DFT results

According to PBE, anti-NiAs-type NbN (10-10) (5.2 Å thick film) has an electron work function of 3.55 eV. In the lab, NbN (phase not stated) shows a work function of 3.92 eV.

According to PBE, Sn2W (0001) [P6222] (7.5 Å thick film) has an electron work function of 4.28 eV.

According to Stillinger-Weber (force field), Hg8SSeTe6 [Pmm2] has a V/N of 31.7 Å³/atom.

According to PBEsol, the neutral H interstitial (H_i) in FeNaAs [P4/nmm] (calculated in a cell of 24 atoms) has a maximum host-atom displacement Δr_max of 0.190 angstrom.

According to PBEsol, Al4PtCo2Ru [Cmmm] (biaxial ε∥ = -1.5% on (001) ≡ {100}_tet) has a N(E) within ~0.4 eV of EF of 0.335 states/eV per atom.

At the PBEsol level, Si5GeC2 [P-42m] (remark: doubtful: the cell and its end members may not have kept one structure) shows an excess enthalpy over a mechanical mixture of P-43m Si5Ge3 and P-43m Si5C3 of 147.8 meV per atom.

According to r2SCAN, W2LaNaO8 [C2] has a lattice constant a of 7.588 angstrom, a length of lattice vector b of 11.55 angstrom and a c lattice constant of 5.365 angstrom.

According to PBEsol, HfSn2GeO8 [P2/m] has a mean bond length at the Sn site for 6-fold coordination of 2.064 angstrom.

According to PBE, MoWNb2 (010) [Cmmm] (4.5 Å thick film) (remark: doubtful: it includes the strain energy of another functional's geometry) has a surface energy γ of 2.56 J/m^2.

At the SCAN level, AlSb (110) (8.7 Å thick film) shows a calculated lowest direct bandgap of 1.411 eV. When bulk AlSb (F-43m) is measured, the smallest direct gap is 2.22 eV.

At the AM05 level, Sc5Al2InN8 [Cmm2] (remark: doubtful: it includes the strain energy of another functional's geometry) shows a formation energy of -1.40 eV per atom.

According to r2SCAN+rVV10, Ge4SSe2Te [Pm] has a lattice constant a of 4.581 angstrom, a length of lattice vector b of 3.843 angstrom and a c lattice constant of 11.09 angstrom.

At the r2SCAN level, a Nb substitutional on Zr (NbZr) (site 2 of 2) in Zr3HfO8 [Amm2] (sublattice concentration 1/6) shows a net spin magnetisation per cell of 1 μB and a highest spin magnetic moment among all atomic sites of 0.763 μB.

According to RPBE, MgKAs (100) [P4/nmm] (4.6 Å thick film) has an IP of 2.27 eV.

At the PBE level, a neutral native Cs interstitial (Cs_i) in ZnCdCs6Br10 [I-42m] (calculated in a cell of 36 atoms) shows a net spin magnetisation per cell of 0.989 μB and a highest spin magnetic moment among all atomic sites of 0.250 μB.

At the PET-OMAD-S (machine-learned potential) level, tetragonal SiS2 (110) (10.0 Å thick film) shows a surface energy γ of 0.67 J/m^2.

According to RPBE, SnGe [R-3m] (remark: doubtful) has a N(E) within ~0.2 eV of EF of 0.020 states/eV per atom.

According to PBE, rock-salt SrO (110) [Fm-3m] (3.6 Å thick film) has an IP of 3.16 eV.

According to r2SCAN, TiZr2HfO8 (010) [Cmmm] (6.8 Å thick film) has an average distance from each atom to its closest neighbor of 1.951 angstrom, a height difference between the highest and lowest nuclei in the film of 6.197 angstrom and a separation of the closest pair of atoms of 1.795 angstrom.

According to PBEsol, a (010)-oriented film of TiTaSi2 (approximately 10 Å thick, indexed in the unit cell of the ordered structure) has an electron work function of 4.24 eV.

According to MACE-MPA-0+D3(BJ) (machine-learned potential), the (010) surface of monoclinic Cu2GeS3 [Cc] (11.3 Å film) has a surface energy γ of 0.75 J/m^2.

According to PW91, a neutral Si antisite on the Hf site (SiHf) in HfSiO4 [I41/amd] (relative to the pure elements, supercell of 36 atoms) (remark: doubtful: it includes the strain energy of another functional's geometry) has a formation energy of 7.06 eV.

At the WC level, rock-salt LuSe [Fm-3m] shows a N(E) within ~0.4 eV of EF of 0.460 states/eV per atom.

According to SevenNet-l3i5 (machine-learned potential), the neutral Ga vacancy (VGa) (site 2 of 3) in Al2Ga3As5 [R3m] (relative to the pure elements, supercell of 40 atoms) has a formation energy of 2.07 eV.

According to HSE06@PBE, Ga2SeS (100) [Pmn21] (5.6 Å thick film) has a calculated lowest direct bandgap of 0.984 eV.

At the r2SCAN+D3(BJ) level, an atomically thin sheet of BiSbTe3 [R3m] (1L) (remark: doubtful) shows a conduction band minimum below the vacuum level of 4.29 eV.

According to PBEsol, TiMnSb2 [P-3m1] has a N(E) within ~0.2 eV of EF of 0.759 states/eV per atom, an average vF of 3.327 10⁵ m/s, a spin polarization near the Fermi level of 10.99 % and a highest spin magnetic moment among all atomic sites of 3.332 μB.

At the PBE level, Ni2H [R-3m] shows a N(E) within ~0.2 eV of EF of 1.167 states/eV per atom, an average vF of 2.146 10⁵ m/s, a spin polarization near the Fermi level of -53.41 % and a highest spin magnetic moment among all atomic sites of 0.215 μB.

At the PET-MAD-S 1.6+D3(BJ) (machine-learned potential) level, rhombohedral MoS2 shows a bulk elastic modulus of 60 GPa. Measurements on it find a bulk modulus of 49 GPa (3-layer polytype, powder, 300 K, synchrotron X-ray diffraction).

According to PBEsol, a neutral Ge vacancy (site 1 of 4) in Sn2Ge7Si7 [C2] (32-atom cell) has an average outward relaxation of the first-neighbor shell around the defect of -0.478 angstrom and a maximum host-atom displacement Δr_max of 0.674 angstrom.

At the r2SCAN level, the neutral Pd vacancy (VPd) in PdRuSi4 [R-3m] (relative to the pure elements, supercell of 24 atoms) shows a formation energy of 1.98 eV.

According to r2SCAN+rVV10, Ge3Si [P63mc] has a calculated band gap of 0.37 eV.